Calculated properties

compound	symmetry	case	theory	result	observed
MoNa$_{3}$O$_{3}$F$_{3}$	R3	-	hybrid DFT (HSE06)	calculated bandgap energy 5.59 eV	-
Ga$_{2}$Ta$_{3}$Zr	Fmm2	-	DFT (r2SCAN)	minimum Ga–Ga interatomic distance 2.58 Å; closest Ta–Ga contact distance 2.71 Å; closest Zr–Ga contact distance 2.76 Å	-
Na$_{2}$Ca$_{2}$C$_{3}$O$_{9}$	Amm2	-	DFT (r2SCAN)	Pugh's ductility index (B/G) 1.89; longitudinal sound velocity 6.64 km s⁻¹; transverse sound velocity 3.70 km s⁻¹; Debye sound velocity v$_{D}$ 4.12 km s⁻¹; Debye temperature θ$_{D}$ 535 K; minimum lattice thermal conductivity κ$_{min}$ 1.5 W/m-K	-
Ga$_{3}$ZnAu$_{4}$Sr$_{2}$	P$\bar{4}$m2	-	DFT (r2SCAN)	Au 5d orbital occupancy per atom 9.6; occupied Au 5d band center relative to the Fermi level -5.03 eV; Zn 3d orbital occupancy per atom 10; occupied Zn 3d band center relative to the Fermi level -7.57 eV; Ga 4s orbital occupancy per atom 1.5; occupied Ga 4s band center relative to the Fermi level -6.37 eV	-
SrBaAs$_{2}$	P$\bar{6}$2m	-	r2SCAN+rVV10	compression modulus 41 GPa	-
C$_{8}$H$_{14}$Cl$_{2}$N$_{10}$	P$\bar{1}$	-	r2SCAN + SOC	r²SCAN energy gap with spin-orbit interaction 2.19 eV	-
Mg2IrZn2	C2/c	-	DFT (r2SCAN)	R(450 nm) 49 %; R(550 nm) 50 %; R(633 nm) 54 %; R(650 nm) 55 %	-
V$_{2}$BiLaO$_{8}$	I$\bar{4}$m2	-	hybrid DFT (HSE06)	calculated direct band gap 4.70 eV; calculated band gap with SOC 4.07 eV; calculated E$_{g}$^dir (with SOC) 4.27 eV	-
La5Ni6In11	Cmmm	-	DFT (r2SCAN)	Bader volume averaged over La sites 23.1 Å³; Bader volume averaged over Ni sites 17.4 Å³; Bader volume averaged over In sites 24.0 Å³	-
InAg$_{3}$	I4/mmm	-	DFT (r2SCAN)	bulk resistivity times mean free path along the axis where the product is largest 10.9 ×10⁻¹⁶ Ω m²	-
TiZrEuSrO$_{6}$	F$\bar{4}$3m	europium-151 Mössbauer spectra	DFT (r2SCAN)	Eu isomer shift relative to EuF$_{3}$ -13.5 mm/s; europium nuclear quadrupole coupling e²Qq 0.00 mm/s	-
Na$_{2}$RbGe$_{2}$Br$_{7}$	Imm2	-	r2SCAN+rVV10	size of the Na NMR quadrupolar coupling C$_{Q}$ 1.01 MHz; max. NQR freq. (Na) 0.577 MHz; electric field gradient V$_{zz}$ at Ge -4.76 ×10²¹ V/m²; EFG asymmetry parameter η at the Ge site 0.32; size of the Ge NMR quadrupolar coupling C$_{Q}$ 22.5 MHz; max. NQR freq. (Ge) 3.72 MHz	-
orthorhombic Cs2ZnSiS4	Fddd	-	r2SCAN+rVV10	hole eff. mass (a direction) 0.86 m0; m*$_{h}$,∥c 2.3 m0; hole effective mass along the b axis 7.7 m0	-
InHfSc	I4mm	-	DFT (r2SCAN)	average volume per atom 22.4 Å³/atom	-
Ag$_{5}$Cl$_{2}$F$_{3}$	C2/m	-	hybrid DFT (HSE06)	calculated direct band gap 1.91 eV; calculated band gap with SOC 1.66 eV	-
Pd$_{2}$SbO$_{6}$	P4$_{2}$/mnm	-	DFT (r2SCAN)	interband contribution to ε$_{2}$ at 3 eV 6.9; interband contribution to ε$_{2}$ at 5 eV 6.2	-
NiZnPbO$_{4}$	Imma	-	hybrid DFT (HSE06)	calculated direct band gap 1.51 eV; calculated band gap with SOC 1.53 eV	-
Y2WIr3	P63/mmc	-	DFT (r2SCAN)	R(450 nm) 51 %; R(550 nm) 53 %; R(633 nm) 54 %; R(650 nm) 54 %	-
PaCs$_{2}$F$_{7}$	C2/c	-	DFT (r2SCAN)	density of states effective mass for electrons 30 m0; 300 K effective density of conduction-band states N$_{C}$ 4.1e+21 cm^-3; energy separation to the next conduction band 0.00 eV; m$_{h}$ 6.1 m0; hole DOS effective mass 5.4 m0; effective DOS N$_{v}$ (T = 300 K) 3.2e+20 cm^-3	-
La6Ir3O	Cmc21	-	DFT (r2SCAN)	average volume per atom 28.3 Å³/atom	-
C$_{4}$H$_{12}$I$_{3}$O$_{2}$S$_{2}$Tl	C2/c	-	r2SCAN+rVV10	average volume per atom 16.3 Å³/atom	volume 17.05 Å³/atom (298 K, diffraction)
C$_{8}$H$_{13}$NO$_{6}$	P2$_{1}$	-	r2SCAN+rVV10	elastic stiffness constant C$_{11}$ 22.4 GPa; elastic stiffness constant C$_{12}$ 11.0 GPa; elastic stiffness constant C$_{13}$ 10.2 GPa; elastic stiffness constant C$_{22}$ 35.2 GPa; elastic stiffness constant C$_{23}$ 10.2 GPa; elastic stiffness constant C$_{33}$ 33.5 GPa	-
Sc$_{5}$AsTe$_{5}$	C2/m	-	r2SCAN+rVV10	Sc 3d orbital occupancy per atom 1.8; occupied Sc 3d band center relative to the Fermi level -3.03 eV; As 4s orbital occupancy per atom 1.6; occupied As 4s band center relative to the Fermi level -11.46 eV; As 4p orbital occupancy per atom 4.1; occupied As 4p band center relative to the Fermi level -3.41 eV	-
C$_{14}$H$_{15}$NOS	Pc	-	r2SCAN+rVV10	Bader volume averaged over C sites 10.6 Å³; Bader volume averaged over H sites 5.9 Å³; Bader volume averaged over O sites 15.7 Å³; Bader volume averaged over N sites 15.5 Å³; Bader volume averaged over S sites 27.6 Å³	-
Sr6Si2NF	Fm-3m	-	r2SCAN+rVV10	distance to the convex hull 20 meV/atom; cohesive energy (E$_{coh}$) 3.83 eV/atom; ρ 3.90 g/cc	-
CaAg	Pnma	-	DFT (r2SCAN)	Bader volume averaged over Ca sites 16.3 Å³; Bader volume averaged over Ag sites 37.2 Å³	-
GaMn$_{2}$N	P6$_{3}$/mmc	-	DFT (r2SCAN)	N 2p orbital occupancy per atom 4.3; occupied N 2p band center relative to the Fermi level -5.74 eV	-
Al$_{3}$Au$_{4}$Ca$_{2}$Ge	P$\bar{4}$m2	-	DFT (r2SCAN)	closest Au–Al contact distance 2.50 Å; closest Au–Ge contact distance 2.63 Å; closest Ca–Au contact distance 3.30 Å	-
Ga$_{2}$Zn$_{2}$Au$_{2}$Sc	R$\bar{3}$m	-	DFT (r2SCAN)	compression modulus 105 GPa	-
PdMg$_{2}$Y	Cmcm	-	DFT (r2SCAN)	R(450 nm) 65 %; R(550 nm) 66 %; R(633 nm) 66 %; R(650 nm) 66 %	-
Cu$_{3}$Pt$_{3}$Ti$_{2}$	R32	-	DFT (r2SCAN)	L* (CIELAB colour) 77; a* coordinate in CIELAB color space 2; yellowness (b*) 0.00; colour coordinate C* (CIELAB) 2	-
Sn$_{2}$MnTeO$_{8}$	Cmmm	-	r2SCAN+U	elastic stiffness constant C$_{11}$ 369 GPa; elastic stiffness constant C$_{12}$ 20.5 GPa; elastic stiffness constant C$_{13}$ 137 GPa; elastic stiffness constant C$_{22}$ 381 GPa; elastic stiffness constant C$_{23}$ 125 GPa; elastic stiffness constant C$_{33}$ 381 GPa	-